Computed values

silicon monotelluride (SiTe) (space group Cmc21) by optPBE-vdW → volume per atom 30.0 Å³ per atom
vanadium oxyphosphate (VPO5) (space group P4/nmm) by PET-OMAD-S+D3(BJ) (machine-learned potential) → volume per atom 11.3 Å³ per atom [experiment: VPO5 (Pnma): volume 11.87 Å³/atom (diffraction)]